With DFT (r2SCAN), we obtain for Na3TaS2Se2 (Fmm2) (remark: without LO-TO splitting) an ω_max(Γ) of 433 cm⁻¹.

With DFT (r2SCAN), we obtain for La2TaNb3Rh4 (C222) (remark: without LO-TO splitting) an ω_max(Γ) of 262 cm⁻¹.

Calculations on WNbCSn (P-3m1, no. 164) with PET-MAD-S 1.6 (machine-learned potential) (remark: without LO-TO splitting) yield an ω_max(Γ) of 569 cm⁻¹.

Calculations on chalcopyrite CuGaS2 (I-42d) with rev-vdW-DF2 (remark: without LO-TO splitting) yield an ω_max(Γ) of 340 cm⁻¹. As measured, it has a highest zone-centre phonon of 372 cm⁻¹ (chalcopyrite, Raman spectroscopy).